Computed values

Crystal & Symmetry & Case & Functional & Remark & Result & measured \\
\hline
tetragonal CoPrGe & P4/nmm, no. 129 & - & r2SCAN & 4f moments left out & maximum local magnetic moment 1.51 Bohr magnetons; volume magnetization μ0M 0.00 T; absolute DOS spin polarization at EF 0.00 %; lowest energy among non-FM spin configurations, referenced to FM -37 meV per magnetic atom & - \\
tetragonal In2ZnGeN4 & I-42m, no. 121 & lithium substitutional on zinc & the study of a defect (r2SCAN, against HSE06's band edges, with one trapped carrier's self-interaction removed) & - & defect formation enthalpy at mid-gap EF under the growth conditions most favourable to the defect 1.40 eV & - \\
B2 GaRh & - & - & r2SCAN & - & enthalpy of formation -0.7 eV/atom & formation enthalpy -146.4 kJ/mol (powder, high-temperature direct synthesis calorimetry) \\
CuIn7Ga8Sb16 & I-42m & - & r2SCAN+rVV10 & - & D_calc 5.70 g/cm^3; energy relative to the most stable decomposition products 43 meV atom⁻¹; cohesive energy Ec 3.01 eV/atom; density of states at the Fermi level 0.17 per eV per atom & - \\
triclinic Gd2NCl3 & P-1, no. 2 & - & HSE06 & - & calculated band gap Eg 4.4 eV & - \\
tetragonal CuZrGe2 & P4/nmm, no. 129 & - & r2SCAN & - & total magnetic moment per atom 0.0 μB/atom & - \\
Cu2InSe3 & Cc & - & r2SCAN+rVV10 & - & total magnetic moment per atom 0.0 μB/atom & - \\
NiAs-type nickel selenide & - & - & r2SCAN+rVV10 & - & total magnetic moment per atom 0.0 μB/atom & - \\